Simulation summary

derived from a Pourbaix diagram (r2SCAN, with tabulated energies of ions and oxides) run on CuMo₃S₃ (space group P6₃/mmc, no. 194) finished: worst-case Pourbaix instability ΔG_pbx normalised per molybdenum atom (pH = 0, E = −0.2 to 0.2 V) = 1.07 eV